Calculated properties

revPBE+D3(BJ) run on Al₄GaP₅ (100) in Imm2, slab thickness = 7.7 Å finished: CBM depth below vacuum = 4.21 eV
HSE06@PBE run on HfS₄Zr in C2/m, 2D sheet, layer number N = 1 finished: CBM depth below vacuum = 4.74 eV
rev-vdW-DF2 run on O₂W in P6₃/mmc, 2D sheet, 3-layer finished: CBM depth below vacuum = 5.27 eV
LDA run on scheelite-type O₄PbW (001) in I4₁/a, slab thickness = 8.7 Å finished: CBM depth below vacuum = 4.24 eV
LAK run on h-MgO (112̄0), slab thickness = 5.2 Å finished: CBM depth below vacuum = 2.24 eV; vs lab value: MgO (Fm-3m): electron affinity 1 eV
HSE06 run on zinc-blende CdS in F-43m, (110) surface, 18.7 Å film finished: CBM depth below vacuum = 4.27 eV; vs lab value: CdS (P63mc): electron affinity 4.5 eV
PBE+D4 run on As₄I₃P₃ in Cm, 2D sheet, 2-layer (remark: doubtful) finished: CBM depth below vacuum = 5.19 eV
LDA run on Sn2CdSeTe2 in P21/m, (010) surface, 4.4 Å film finished: CBM depth below vacuum = 4.40 eV
PBE run on Al₂GaInSe₄, 2D sheet (remark: doubtful) finished: CBM depth below vacuum = 3.89 eV
PBE run on wurtzite ZnO in P63mc, (10-10) surface, 11.2 Å film finished: CBM depth below vacuum = 4.86 eV; vs lab value: electron affinity 4.6 eV ((10-10) face)
r²SCAN+D4 run on GaInSe₂ in P3̄m1, 2D sheet, layer number N = 1 (remark: doubtful) finished: CBM depth below vacuum = 4.28 eV
HSE06@PBE run on GaPSe₄ (100) in I4̄, slab thickness = 12.0 Å finished: CBM depth below vacuum = 4.24 eV
PBE run on galena (PbS) in Fm-3m, (110) surface, 10.6 Å film finished: CBM depth below vacuum = 4.26 eV; vs lab value: PbS (Fm-3m): electron affinity 4.6 eV (300 K)
PBEsol run on Ge₃Si₂Sn (100) in Pmn2₁, hydrogen-terminated film, 8.1 Å thick finished: CBM depth below vacuum = 3.50 eV
r²SCAN run on H₆LiNaSi (110) in F4̄3m, slab thickness = 5.0 Å finished: CBM depth below vacuum = 2.39 eV
LDA run on YAlO3 in R-3c, (11-20) surface, 7.9 Å film finished: CBM depth below vacuum = 2.68 eV